Compound, Space group, observed, Method, Calculated band-gap energy [eV]
Ca2H3Cl, P-3m1, -, HSE, 2.56
BaYSi4N7, "P63mc, no. 186", "optical gap 4.9 eV (for creating an exciton, at an unstated temperature, by diffuse reflectance)", HSE, 4.24
double perovskite LiLa2RuO6, -, -, r2SCAN+rVV10, 1.25
Cs3AuSn4, "Pmmn, no. 59", -, HSE, 1.07
Ag2B2Se3S, "C2, no. 5", -, DD-r2SCANH with spin-orbit coupling, 2.80
ZrAsTe, "Immm, no. 71", -, vdW-DF-cx, 0.00
Y3GaTe2, "Immm, no. 71", -, HSE, 0.00
orthorhombic strontium hydride, -, -, HSE, 4.16
LiSCN (lithium thiocyanate), "Pnma, no. 62", -, HSE, 4.57
ZnInAsSe, "R3m, no. 160", -, HSE, 1.03
In4Te3 (tetraindium tritelluride), "Pnnm, no. 58", band gap 0.48 eV, G0W0 with spin-orbit coupling, 0.55
Zr3Si2, "P4/mbm, no. 127", -, r²SCAN, 0.00
Ni2In-type Rb2S, P63/mmc, -, HSE, 2.99
SbPO4 (antimony phosphate), "P21/m, no. 11", -, G0W0 with spin-orbit coupling, 6.62
ZnIn2Se4, I-4, band gap 1.82 eV, HSE, 1.94
Cs2Pt3Se4, "Fmmm, no. 69", -, HSE, 2.27
Cu2CdGeTe2S2, "C2, no. 5", -, r²SCAN, 0.39
Sr6ZrSe8, "Fm-3m, no. 225", -, r2SCAN+rVV10, 2.24
Rh2InSi, "Pmmn, no. 59", -, r²SCAN, 0.00
AcAgBi2, "P4/nmm, no. 129", -, r2SCAN+rVV10, 0.00
YTa3C4, Cmmm, -, r²SCAN, 0.00
Cu2InAlSe3S, P1, -, HSE, 1.59
Na2UO4 (sodium monouranate), "Pccn, no. 56", -, HSE, 3.98
CrMnB3, Cmcm, -, GGA-PBEsol, 0.00